Benchmark for Tutton salt Cs2Cr(SO4)2·6H2O

Volume
- calculated, r²SCAN+U: 12.02 Å³/atom
- expt.: 11.90 Å³/atom (100 K, diffraction)
- expt.: 11.99 Å³/atom (293 K, diffraction)